First-principles data

We ran r²SCAN+rVV10 on PdPtSe2O6 (space group P-1) (-3% uniaxial strain along [001]) and found that its volume is 15.1 A^3/atom. When LaAuO2 (space group Pnnm, no. 58) is calculated with MACE-MPA-0 (machine-learned potential), the volume is 17.4 A^3/atom. When TaNb6 (space group I4/mmm, no. 139) ((001) in-plane biaxial strain of +0.8%) is calculated with DFT-r2SCAN, the volume is 18.1 A^3/atom. When Ba2TaPbO6 (space group P4/mmm, no. 123) is calculated with DFT-r2SCAN, the volume is 15.5 A^3/atom. We ran DFT-r2SCAN on Ti2MoNi (space group Fm-3m, no. 225) and found that its volume is 14.4 A^3/atom. We ran DFT-r2SCAN on MgHg3S4 (space group R3m, no. 160) ((0001) in-plane biaxial strain of +1.6%) and found that its volume is 25.7 A^3/atom. We ran PET-OMAD-S (machine-learned potential) on Sc4SbS2 (space group Cmcm, no. 63) and found that its volume is 19.7 A^3/atom. We ran PET-OMat-S (machine-learned potential) on Mn8Co10NiPd (space group I4/mmm, no. 139) ((001) in-plane biaxial strain of -1.2%) and found that its volume is 11.6 A^3/atom. We ran r²SCAN+D3(BJ) on RePtS2Se2 (space group Cm, no. 8) and found that its volume is 19.7 A^3/atom. We ran DFT-r2SCAN on MoNi7 (space group P-6m2) and found that its volume is 11.0 A^3/atom. When Pt2Cu3Au3 (space group P2/m, no. 10) (P2/m atomic arrangement with 67% mixed pairs) is calculated with DFT-r2SCAN, the volume is 14.8 A^3/atom. We ran DFT-r2SCAN on Mg2Al (space group P2_1/m, no. 11) and found that its volume is 20.4 A^3/atom. When Ti2ZnN MAX phase is calculated with DFT-r2SCAN, the volume is 13.0 A^3/atom. We ran DFT-PBEsol on CaZnBiSb (space group I4/mmm, no. 139) and found that its volume is 25.5 A^3/atom. We ran PET-OMAD-S (machine-learned potential) on GaIn4AsSb4 (space group R3m, no. 160) and found that its volume is 32.3 A^3/atom. We ran MACE-MPA-0 (machine-learned potential) on Lu4Si3GeO14 (space group R-3m) and found that its volume is 10.2 A^3/atom. We ran r²SCAN+rVV10 on La4PtNi2Pd (space group Pmm2, no. 25) and found that its volume is 23.8 A^3/atom. When SrAuZnAs2 (space group I-4m2) is calculated with DFT-r2SCAN, the volume is 21.8 A^3/atom. When SnGePb4 (space group Cm, no. 8) (under uniaxial strain of -3% in the [010] direction) is calculated with PET-OMAD-S (machine-learned potential), the volume is 36.5 A^3/atom. When vacancy-ordered double perovskite Rb2PtCl6 (space group Fm-3m, no. 225) is calculated with DFT-r2SCAN, the volume is 27.7 A^3/atom. In the lab, it shows a volume of 26.81 Å³/atom (diffraction). We ran PET-MAD-S 1.6 (machine-learned potential) on Na2Ba2UO2S4 (space group P-1, no. 2) (under uniaxial strain of +2.4% in the [001] direction) and found that its volume is 23.6 A^3/atom. As measured, unstrained Na2Ba2UO2S4 (P-1) has a volume of 22.92 Å³/atom (100 K, diffraction). We ran DFT-r2SCAN on Ag3P11 (space group Cm, no. 8) and found that its volume is 20.4 A^3/atom. Experimentally, it has a volume of 20.31 Å³/atom (diffraction). We ran GFN1-xTB (tight binding) on Ga4NP3 (space group P3m1, no. 156) (under uniaxial strain of -1% in the [1-100] direction) and found that its volume is 20.2 A^3/atom. We ran DFT-r2SCAN on Y3Ni4Ge4 (space group Immm, no. 71) and found that its volume is 16.7 A^3/atom. When CaSiF6 (space group R-3, no. 148) is calculated with DFT-r2SCAN (remark: doubtful: it relaxed to a cell whose proportions differ from the given one's by over 8%), the volume is 13.2 A^3/atom. We ran DFT-PBEsol on Ca2LaInS4 (space group P2/m, no. 10) ((001) in-plane biaxial strain of -1.2%) and found that its volume is 24.2 A^3/atom. We ran SevenNet-0 (machine-learned potential) on RuInF6 (space group R-3m, no. 166) (remark: not the ground state) and found that its volume is 14.0 A^3/atom. We ran r²SCAN+D3(BJ)-ATM on ScIn3AlN5 (space group R3m, no. 160) and found that its volume is 14.2 A^3/atom. We ran DFT-r2SCAN on CsMgZn3As3 (space group Pmm2, no. 25) and found that its volume is 24.1 A^3/atom. We ran DFT-PBEsol on Cs5AgAs2 (space group R-3m, no. 166) and found that its volume is 38.8 A^3/atom. We ran DFT-r2SCAN on Ta3NbW2Cu2 (space group Pmm2, no. 25) and found that its volume is 15.9 A^3/atom. We ran MACE-MPA-0 (machine-learned potential) on CoNi4Al5 (space group P3m1, no. 156) and found that its volume is 12.8 A^3/atom.